Calculations on WSe$_{3}$ (Pm-3m) (+2.4% (001) biaxial strain, out-of-plane dimension fixed) with vdW-DF-cx (remark: doubtful) yield a lowest optical phonon at the zone centre (negative if imaginary) of -90.17 cm⁻¹.
Calculations on Sc5TiW2Zn4 (I4mm) with HSE12s yield a theoretical band gap of 0.0 eV.
Calculations on K$_{2}$NbSbO$_{6}$ (Fm-3m) (in the K$_{2}$NbBiO$_{6}$ lattice) with r2SCAN yield a mean distance to the nearest neighbour of 2.206 Å and a mean distance from the Sb site to its 6 nearest neighbours of 2.044 Å.
Calculations on PbO (Pnma) ((100) in-plane biaxial strain of -1%) with LDA yield a theoretical band gap of 1.6 eV. When unstrained PbO (phase not stated) is measured, the band gap is 2.8 eV.
Calculations on MgHg3O4 (I4/mmm) with LDA yield a density of states within about 0.2 eV of the Fermi level of 0.204 states/eV per atom.
Calculations on Cd$_{2}$HgZnSe$_{3}$S (Pmm2) with MACE-MPA-0 (machine-learned potential) yield a transverse speed of sound in a polycrystal of 1.633 km/s and an elastic Debye temperature of 180.9 K.
Calculations on K$_{2}$SnGeBr$_{6}$ (R3) with PBEsol yield an electron effective mass of 0.27 m_e.
Calculations on PbZn$_{3}$SSe$_{3}$ (P3m1) (in the CdZn$_{3}$SSe$_{3}$ lattice) with HSE06 yield a theoretical smallest direct gap of 2.138 eV.
Calculations on Zn$_{4}$SeS$_{2}$Te (Pmm2) with r2SCAN+rVV10 yield a mean distance from S to its 4 nearest neighbours of 2.411 Å.
Calculations on Ag$_{2}$MnPbS$_{4}$ (I-42m) with r2SCAN-L yield a density of states within about 0.2 eV of the Fermi level of 0.418 states/eV per atom, a spin polarisation near the Fermi level of 84.90 % and a largest spin moment on one atom of 3.480 μB.
Calculations on Ca$_{3}$SeC$_{3}$ (P-6m2) (-2.25% strain along [0001], no Poisson relaxation) with B3LYP yield a theoretical smallest direct gap of 3.267 eV, an energy relative to the unstrained cell of 4.187 meV/atom and a uniaxial stress, positive in tension of -3.085 GPa.
With LDA, we obtain for Y2Au3Si (R-3m) a density of states within about 0.2 eV of the Fermi level of 0.633 states/eV per atom.
Calculations on Ti2NbSi2 (P4/mbm) (+1.5% uniaxial strain along [110]) with PET-OMat-S (machine-learned potential) yield a volume of 16 Å³/atom.
With HSE06, we obtain for KLa$_{2}$TaS$_{4}$O$_{2}$ (P-1) (remark: doubtful) a hole mass (harmonic mean over directions) of 2.144 m_e.
Calculations on ordered Ga$_{0.5}$Al$_{0.5}$N (Pmn2$_{1}$) with HSE06 yield a theoretical smallest direct gap of 4.269 eV.
Calculations on CdPdAu$_{6}$ (I4/mmm) with r2SCAN+SOC yield a volume of 17 Å³/atom.
Calculations on Cs$_{2}$Na$_{2}$TiTe$_{4}$ (C222) with r2SCAN yield a hole mass (harmonic mean over directions) of 0.969 m_e.
With HSE06, we obtain for Ti3Mo (P4/nmm) a volume of 17 Å³/atom.
Calculations on MgGeSe2 (P-3m1) with PBEsol yield a hole mass (harmonic mean over directions) of 0.374 m_e, a shear modulus (Hill average) of 36.79 GPa, a Young's modulus (Hill average) of 92.72 GPa, an elastic constant C11 of 106.8 GPa and an elastic constant C12 of 41.87 GPa.
With SCAN, we obtain for TiN (P6$_{3}$/mmc) (P63/mmc symmetry prior to optimization) a volume of 11 Å³/atom. In experiments on TiN (Fm-3m), the volume is 9.51 Å³/atom (diffraction).
Calculations on LiCdSb (F-43m) with PBEsol yield a theoretical smallest direct gap of 0.290 eV.
With PET-OMat-S (machine-learned potential), we obtain for NbRuSi (P-6m2) a volume of 15 Å³/atom.
Calculations on AlNbO$_{4}$ (F-43m) with HSE06 yield a volume of 23 Å³/atom.
With MACE-MPA-0 (machine-learned potential), we obtain for CaSc$_{2}$SnO$_{6}$ (R3) a formation energy of -3.0 eV/atom.
With PET-OMat-S (machine-learned potential), we obtain for Rh$_{10}$SnPb (C2/m) (-1% axial strain in the [100] direction) a lowest optical phonon at the zone centre (negative if imaginary) of 69.66 cm⁻¹.
Calculations on α-ZnP2 (P43212) (+1% biaxial strain in the (001) plane) with r2SCAN yield a lattice constant a of 5.110 Å, a lattice constant c of 18.30 Å, a density of 3.540 g/cm³, a mean distance to the nearest neighbour of 2.237 Å, a shortest distance from P to its first shell of neighbours of 2.178 Å and a longest distance from P to its first shell of neighbours of 2.412 Å. When unstrained ZnP2 (tetragonal, P41212) is measured, a = 5.08, c = 18.668 Å and the density is 3.51 g/cm³.
Calculations on Ga$_{5}$NP$_{3}$As (Imm2) with GFN1-xTB (tight binding) (remark: without LO-TO splitting) yield a highest zone-center phonon of 379 cm-1.
Calculations on CdLa3Y2 (P4/mmm) with vdW-DF-cx (remark: doubtful: it includes the strain energy of another functional's geometry) yield a formation energy of -0.1 eV/atom.
Calculations on KSbTe$_{2}$ (P4mm) with BEEF-vdW yield a theoretical band gap of 0.3 eV.
Calculations on ScAg$_{5}$Si (P4/mmm) with r2SCAN yield a volume of 18 Å³/atom.
Calculations on antifluorite Li$_{2}$O with r2SCAN0 yield a theoretical band gap of 7.8 eV. In experiments on it, the band gap is 8.0 eV.
With HSE06+D3(BJ), we obtain for Hf$_{2}$ZrS$_{4}$Se$_{2}$ (P3m1) a volume of 22 Å³/atom.